## cubic AcSCl (F$\bar{4}$3m), ε$_{biax}$ = +1% in the (111) plane
PBEsol results
remark: without LO-TO splitting
highest zone-center phonon frequency: 222 cm⁻¹

## stannite Cu$_2$CdSiTe$_4$
LDA results
remark: doubtful: it includes the strain energy of another functional's geometry
formation energy: -0.10 eV per atom

## cubic ordered Hf$_{0.25}$Ti$_{0.75}$C (Pm$\bar{3}$m)
OFR2 results
volume: 10.7 Å³ per atom

## rhombohedral ordered InP$_{0.75}$Sb$_{0.25}$ (R3m)
PET-MAD-S 1.6 (machine-learned potential) results
volume: 27.8 Å³ per atom

## Sc2InYN4 (P4mm)
PET-OMAD-S+D3(BJ) (machine-learned potential) results
elastic constant C44: 118.1 GPa
Poisson's ratio (Hill average): 0.227
longitudinal speed of sound in a polycrystal: 7.769 km/s
transverse speed of sound in a polycrystal: 4.618 km/s
elastic Debye temperature: 663.8 K

## tetragonal TiCoSi (P4/nmm), at 15 GPa
r2SCAN results
density of states within about 0.2 eV of the Fermi level: 0.698 states/eV per atom

## orthorhombic ordered Cs$_2$MgSn$_{0.5}$Si$_{0.5}$ (Amm2)
HSE06 results
remark: without LO-TO splitting
highest zone-center phonon frequency: 353 cm⁻¹

## fcc copper
vdW-DF2 results
volume: 13.0 Å³ per atom
measured: volume = 11.81 Å³/atom (diffraction)

## tetragonal Sr$_2$Cu$_2$ZnO$_2$S$_2$ (I4/mmm)
MS2 results
computed smallest direct gap: 1.256 eV

## trigonal Pt$_3$Pd$_2$Cu (P$\bar{3}$m1)
r2SCAN results
volume: 14.6 Å³ per atom

## orthorhombic Co$_2$RhAl$_3$ (Cmmm), constrained to the Ru$_2$RhAl$_3$ lattice
PBEsol results
computed band gap: 0.00 eV

## rhombohedral MoRh (R$\bar{3}$m)
LDA results
volume: 14.1 Å³ per atom

## rhombohedral Sc$_2$ZnAl$_3$ (R$\bar{3}$m)
PBEsol results
density of states within about 0.2 eV of the Fermi level: 0.719 states/eV per atom
shear modulus (Hill average): 70.22 GPa
Young's modulus (Hill average): 168.1 GPa
elastic constant C11: 188.9 GPa
elastic constant C12: 45.86 GPa
elastic constant C13: 42.89 GPa

## Lu4Te5S (Pm)
PET-MAD-S 1.6 (machine-learned potential) results
shear modulus (Hill average): 20.76 GPa
Young's modulus (Hill average): 51.99 GPa
highest zone-centre vibration of the computed cell: 253.0 cm⁻¹
energy of mixing from Lu2Te3 and Lu2S3 in the P21/m structure: 6.947 meV/atom
Poisson's ratio (Hill average): 0.252
longitudinal speed of sound in a polycrystal: 2.966 km/s

## tetragonal Hf$_2$GaBi$_3$ (P$\bar{4}$m2), ε$_{biax}$ = -1.5% in the (001) plane
PET-MAD-S 1.6 (machine-learned potential) results
energy relative to the unstrained cell: 4.990 meV/atom
mean in-plane stress, positive in tension: -2.281 GPa

## monoclinic ordered Hf$_{1.5}$Ti$_{1.5}$MoGa$_2$ (C2/m)
HSE06 results
volume: 17.0 Å³ per atom